Task: estimate the HSE06 result for MgSn2O5 in Cc.
Answer: calculated bandgap energy 3.72 eV

Task: estimate the r²SCAN result for the (001) surface of ScHf6N in C2/c.
Answer: E_vac − E_F 3.20 eV

Task: estimate the AMSET without the carriers' screening of phonons (r2SCAN's bands fitted to HSE06's, with spin-orbit coupling) result for Ag2CdSiSe4 in I-42m.
Answer: relative contribution of polar optical phonons to hole scattering in the pure crystal at 300 K 89 %, best-to-worst-axis S²σ ratio at 300 K from AMSET, at the hole concentration that maximises the best-axis S²σ 3.0, peak thermoelectric power factor (PF) for holes along the most favorable axis calculated with AMSET at 300 K 10.9 μW/(cm K²), hole conductivity σ_p from AMSET (10¹⁹ holes/cm³, 300 K) 24 S/cm and μ_h (p = 10¹⁹ cm⁻³, 300 K, AMSET) 15 cm2/V·s

Q: What does r²SCAN give for BaFeO4 in I41/a?
A: The volume per atom is 15.4 A^3/atom.
In experiments on BaFeO4 (Pnma), the volume is 15.08 Å³/atom (diffraction).

Q: What does a photodiode's simulation (drift-diffusion, with HSE06's gap and AMSET on r2SCAN's bands) give for NaZnAs in Pnma?
A: The photodiode 3 dB bandwidth is 7.19 GHz, the bandwidth-efficiency product is 7.19 GHz, the saturation current density J_sat is 1236.3 A/cm² and the QE at 193 nm is 100 %.

Q: What does HSEsol give for Ba2HgO2Cl2 in C2/m?
A: The heat of formation is -2.23 eV/atom.

Q: What does strained cells' stresses (r2SCAN+rVV10) give for Rb2Zn5As4 in Cmcm?
A: The longitudinal elastic constant c_l (input to AMSET) is 98 GPa.

Q: What does HSE06 give for SrTiTeO6 in P312?
A: The magnetic moment per atom is 0.00 μB/atom.

Q: What does r²SCAN give for Au5Sn4Sb in R-3m?
A: The RMS Fermi velocity v_F,rms is 11.63 10⁵ m/s, the plasma frequency along the a axis is 8.37 eV, the unscreened plasma frequency along b is 8.37 eV and the c-axis plasma energy ħω_p is 7.71 eV.

Task: estimate the HSE06 result for Hg2GeTe4 in I-4.
Answer: calculated bandgap energy 0.80 eV
In the lab, it shows a band gap of 0.4 eV (polycrystal, Goldsmid-Sharp estimate from the measured Seebeck maximum).

Q: What does r2SCAN+rVV10 give for CuIn5Te8 in P-42m?
A: The magnetic moment per atom is 0.00 μB/atom.

Task: estimate the r²SCAN result for Ga4AsP3 in P-43m.
Answer: bulk modulus K 84 GPa

Task: estimate the r²SCAN result for Ce3Ga in Pm-3m.
Answer: largest atom-resolved magnetic moment 1.12 μB, μ_0M_s 0.45 T, magnitude of the spin polarization at the Fermi level 57 % and energy of the lowest non-ferromagnetic order relative to the ferromagnetic state 37 meV per magnetic atom

Task: estimate the r2SCAN+rVV10 result for MgCdTeS in P3m1.
Answer: mass per unit volume 4.33 g/cc, signed distance to the hull of all other phases (positive above) 149 meV/atom and E_coh 3.14 eV/atom

Q: What does rev-vdW-DF2 give for NbMo5 in Cmmm?
A: The mass per unit volume is 9.95 g/cc, the signed distance to the hull of all other phases (positive above) is 2 meV/atom and the DOS at E_F is 0.54 per eV per atom.

Task: estimate the r2SCAN+U result for Gd3CuO6 in P-1.
Answer: mass per unit volume 7.84 g/cc and signed distance to the hull of all other phases (positive above) 27 meV/atom

Q: What does r²SCAN give for quadruple perovskite LaCu3Cr4O12?
A: The magnetic moment per atom is 0.00 μB/atom.

Task: estimate the AMSET without the carriers' screening of phonons (r2SCAN's bands fitted to HSE06's, with spin-orbit coupling) result for LiGeSbTe3 in P3m1.
Answer: μ_e (AMSET, 600 K) 42 cm2/V·s, maximum n-type power factor at 600 K (AMSET) 8.8 μW/(cm K²), Seebeck coefficient calculated with AMSET at 600 K and an electron concentration of 10¹⁹ cm⁻³ -302 uV/K, peak n-type ZT at 600 K with an assumed lattice thermal conductivity 0.43, AMSET electron mobility along the second-best axis at 600 K 62 cm2/V·s and electron POP scattering rate at 600 K (undoped crystal) 91.6 per ps

Task: estimate the G0W0 from r2SCAN result for SrMg2As2 in P-3m1.
Answer: calculated difference between the direct and fundamental G0W0 band gaps without excitonic effects 0.28 eV

Task: estimate the r2SCAN+U result for V3Si2O8 in Pc.
Answer: bulk modulus K 186 GPa

Task: estimate the HSE06 result for calcite-type manganese carbonate (temperature: 300).
Answer: Γ_4ph/Γ_total of heat-carrying modes (300 K, BTE, HSE06) 10.9 % and HSE06 BTE mean free path Λ_50 at 50% thermal conductivity accumulation at 300 K 11.7 nm

Task: estimate the r2SCAN+rVV10 result for L12 trinickel silicide.
Answer: calculated bandgap energy 0.00 eV
In the lab, it shows a band gap of 0 eV (metallic, no gap).

Q: What does r²SCAN give for the (112) surface plane of Mg3HfIr4 in P4/mmm?
A: The γ_surf is 2.10 J m⁻².

Task: estimate the r2SCAN, of the electrons alone, at long wavelengths result for thortveitite-type indium disilicate.
Answer: birefringence Δn 0.081 and refractive index (RI) 1.796